r²SCAN+rVV10 run on Y2CaTe4 (P2/m) finished: shear modulus μ = 25 GPa, Young's modulus E = 60 GPa
r²SCAN+U run on Magnéli phase tetravanadium heptoxide finished: shear modulus μ = 92.4 GPa, Young's modulus E = 243 GPa
r²SCAN run on kagome-staircase nickel orthovanadate finished: shear modulus μ = 72 GPa, Young's modulus E = 185 GPa
r²SCAN run on Be2Ge2As3P (C2) finished: shear modulus μ = 61 GPa, Young's modulus E = 147 GPa
r²SCAN run on fluoborite (Mg3BO3F3) finished: shear modulus μ = 67 GPa, Young's modulus E = 169 GPa
r²SCAN run on niobium indium carbide MAX phase finished: shear modulus μ = 104 GPa, Young's modulus E = 259 GPa
r²SCAN run on Al5As3S3 (Pmm2) finished: shear modulus μ = 30 GPa, Young's modulus E = 75 GPa
r²SCAN run on GaMgTm (P-62m) finished: shear modulus μ = 56.6 GPa, Young's modulus E = 133 GPa
r²SCAN run on half-Heusler CoZrSb finished: shear modulus μ = 86 GPa, Young's modulus E = 216 GPa; vs experiment: Young's modulus = 201 GPa
r²SCAN+rVV10 run on AlSb2S4Br (C2/m) finished: shear modulus μ = 22 GPa, Young's modulus E = 55 GPa
r²SCAN run on ZnCa2Si (P2_1/m) finished: shear modulus μ = 33.2 GPa, Young's modulus E = 80 GPa
r²SCAN run on B27 CuY finished: shear modulus μ = 25 GPa, Young's modulus E = 68 GPa
r²SCAN+rVV10 run on Ge2As2Te5 (P-3m1) finished: shear modulus μ = 29 GPa, Young's modulus E = 70 GPa
r²SCAN run on lithium ruthenate (Li2RuO3) (C2/m) finished: shear modulus μ = 81 GPa, Young's modulus E = 202 GPa
r²SCAN+rVV10 run on RhLaGe2 (Cmcm) finished: shear modulus μ = 45 GPa, Young's modulus E = 118 GPa
r²SCAN run on Ni8GeSi7 (P-1) finished: shear modulus μ = 86.8 GPa, Young's modulus E = 224 GPa
r²SCAN+rVV10 run on AgCdGaTe3 (Cm) finished: shear modulus μ = 15 GPa, Young's modulus E = 41 GPa
r²SCAN run on Ga4Cr (Pnnm) finished: shear modulus μ = 19 GPa, Young's modulus E = 51 GPa
r²SCAN run on grossite (calcium dialuminate) finished: shear modulus μ = 49 GPa, Young's modulus E = 129 GPa
r²SCAN run on MgRhGe2 (Cmcm) finished: shear modulus μ = 50 GPa, Young's modulus E = 130 GPa
r²SCAN run on Li2SnN2 (P-3m1) finished: shear modulus μ = 98 GPa, Young's modulus E = 234 GPa
r²SCAN+rVV10 run on CaSO4·2H2O gypsum finished: shear modulus μ = 19 GPa, Young's modulus E = 51 GPa; vs experiment: shear modulus = 15.7 GPa (gypsum, single crystal, 298 K)
r²SCAN+U run on Mn3OF5 (C2/m) finished: shear modulus μ = 35 GPa, Young's modulus E = 93 GPa
r²SCAN run on Heusler AlTaNi2 finished: shear modulus μ = 67 GPa, Young's modulus E = 181 GPa